Calculated properties

| Formula | Symmetry | Case | Method | Remark | Ionization energy [eV] | measured |
|---|---|---|---|---|---|---|
| SnGe | Pmma | (100) surface plane, 4.3 Å slab, dangling bonds saturated with H | PBEsol | - | 4.9 | - |
| CaMg2Sb2 | - | film, in (0001) orientation,, ~8 Å thick, outermost Mg replaced by Cd | HSE06@PBE | - | 4.4 | - |
| CdO | Fm-3m | (001) surface, 9.4 Å film | r2SCAN+rVV10 | - | 5.0 | - |
| MoSeTe | P63mc | sheet, 2 layers | LDA+SOC | doubtful | 4.4 | - |
| cinnabar-type CdTe | - | (10-10) surface plane, 13.3-Å-thick slab | WC | - | 4.6 | CdTe (F-43m): ionisation energy 5.9 eV (photoemission threshold) |
| rock salt LiCl | Fm-3m | (001) surface plane, 12.8-Å-thick slab | PBEsol | - | 7.0 | - |
| Sn2SSe | Pmc21 | isolated sheet, 2 ML | rev-vdW-DF2 | doubtful | 4.5 | - |
| LiCoF4 | P21/c | (010) surface plane, 4.8-Å-thick slab | PBE | not the ground state | 7.7 | - |
| w-BN | P63mc | (11-20) surface, 5.1 Å film | PBE | - | 6.6 | - |
| Ge2SSe | - | neutral Se vacancy in a sheet, 32-atom cell | HSE06@PBE | - | 4.6 | - |
| YScInN3 | I4mm | (110) surface plane, 4.7-Å-thick slab | r2SCAN+rVV10 | - | 3.7 | - |
| Li4NCl | R-3m | (11-20) surface, 5.4 Å film | r2SCAN | - | 3.0 | - |
| YNbO4 | P21 | (100) surface plane, 5.1-Å-thick slab | PBEsol | - | 6.8 | - |
| 4H-SiC | P63mc | (10-10) surface, 5.3 Å film, hydrogen-capped | PBE0@PBE | - | 6.1 | - |
| Zn5S3Se2 | C2 | (100) surface plane, 17.3-Å-thick slab | r2SCAN+D3(BJ) | - | 6.0 | - |
| Cd2PCl | P3m1 | (11-20) surface, 4.3 Å film | HSE03 | - | 6.0 | - |
| Hf4ZrS10 | - | sheet | PW91 | - | 6.4 | - |
| Janus SnSSe | P3m1 | sheet, 1 layer | HSE06@PBE | doubtful | 6.8 | - |
| HfSnO4 | C2/m | (100) surface plane, 10.5-Å-thick slab | r2SCAN+rVV10 | - | 6.3 | - |
| InAlPAs | R3m | (11-20) surface plane, 4.1-Å-thick slab | PBEsol+D3 | - | 5.5 | - |
| SnPtS4 | P2/m | isolated sheet, 4 ML | HSE06@PBE | - | 6.4 | - |
| MgCdZn2S4 | P3m1 | (11-20) surface, 9.8 Å film | PBEsol | - | 6.2 | - |
| zinc blende CuCl | F-43m | (110) surface plane, 5.7-Å-thick slab | PBE | - | 5.4 | - |
| In2TeSe | R3m | isolated sheet, 1 ML | LDA | doubtful | 5.4 | - |
| Ga2BAs3 | Imm2 | (100) surface plane, 3.8-Å-thick slab | PBE | - | 5.2 | - |
| zinc blende AlP | F-43m | (110) surface plane, 15.6-Å-thick slab | r2SCAN+rVV10 | - | 6.0 | - |
| Ga3NAs2 | P3m1 | (11-20) surface plane, 5.6-Å-thick slab | MS2 | - | 5.2 | - |
| Sb2AsS2 | C2/m | (110) surface plane, 14.7-Å-thick slab | r2SCAN | - | 5.2 | - |
| WSSe | - | isolated sheet | PW91 | doubtful | 5.5 | - |
| rock salt SnSe | Fm-3m | (001) surface plane, 6.0-Å-thick slab | PBEsol | - | 4.3 | SnSe (orthorhombic (GeS-type, Pnma)): ionisation energy 4.92 eV ((100) face, XPS secondary cut-off) |
| ZnGeCl6 | C2 | isolated sheet, 2 ML | rev-vdW-DF2 | - | 7.8 | - |
| ZnSnSb2 | I-42d | (110) surface plane, 4.4-Å-thick slab | AM05 | - | 4.7 | - |